First-principles data

Crystal; Space group; Case; Functional; Calculated band-gap energy [eV]; measured
tetragonal TaIr₃Al₂; P4/mmm; -; HSEsol; 0.00; -
RuCo3GeSi3; R3; -; DFT-r2SCAN; 0.00; -
orthorhombic ordered Sn₀.₂₅Ge₀.₅Si₀.₂₅O₂; Cmmm; -; DFT-PBEsol; 1.78; -
monoclinic bismuth selenoiodide; P2₁/m; under biaxial strain of -0.5% in the (100) plane; HSE06+D3(BJ); 1.93; BiSeI (Pnma): optical gap = 1.29 eV (roughly, at an unstated temperature, by diffuse reflectance, on a single crystal)
GeCl2Br2; C2/c; at 6 GPa; MVS; 4.14; -
hexagonal Fe₃SnSe₂; P6₃/mmc; using the Fe₃SnTe₂ cell parameters; DFT (LDA); 0.00; -
orthorhombic strontium stannate; Imma; uniaxial strain ε = +2.4% along [010]; DFT-HSE06; 3.33; SrSnO3 (Pnma): optical gap = 3.88 eV (298 K, direct allowed transition, undoped, UV-visible absorption)
CrNbCN; P4/mmm; -; AM05; 0.00; -
tetragonal Ta₅Cr₄Ni; P4/mmm; -; HISS; 0.00; -
trigonal CsInCdCl₆; P312; -; DFT-r2SCAN; 4.31; -
phi-AgIn₂; I4/mcm; uniaxial strain ε = +1.5% along [001]; DFT-HSE06; 0.00; unstrained AgIn2 (C16, I4/mcm): band gap = 0 eV (a metal, no gap)
orthorhombic CoFe₅; Amm2; uniaxial strain ε = +0.8% along [100]; PBEsol+DMFT; 0.00; -
tetragonal CsK₂InBr₄; I4/mmm; at 4 gigapascals; DFT-PBEsol; 1.85; -
monoclinic ordered Hf₀.₅Zr₀.₅Ta₂MoC₃; Pm; under biaxial strain of +1.5% in the (010) plane; DFT-HSE06; 0.00; -
orthorhombic BaSrZnP₂; Cmc2₁; -; DFT-PBEsol; 0.55; -
tetragonal Ta₆WPd; I4/mmm; -; DFT-r2SCAN; 0.00; -
cubic MgYIr₄; F-43m; -; SCAN+rVV10; 0.00; -
rosiaite (lead metaantimonate); -; -; mBJ; 3.09; optical gap = 3.54 eV (taking the edge as indirect, at an unstated temperature, by diffuse reflectance, on a powder)
C18H12ClN3O3; P-1; at 2 GPa; GW (G₀W₀@r2SCAN); 3.75; -
ScInAl2O6; P-3m1; -; GW (G₀W₀@PBE); 4.74; -
SiC2N4; Pn-3m; -; B1WC; 5.60; -
tetragonal PuNTe; P4/nmm; -; HSE06+D3(BJ); 0.00; -
antipolar orthorhombic zirconium oxide; -; +1.6% (001) biaxial strain, out-of-plane dimension fixed; DFT-HSE06; 5.22; ZrO2 (phase not stated): band gap = 5.8 eV (gate oxide)
cubic NiAgAl₂; Fm-3m; -; DFT-HSE06; 0.00; -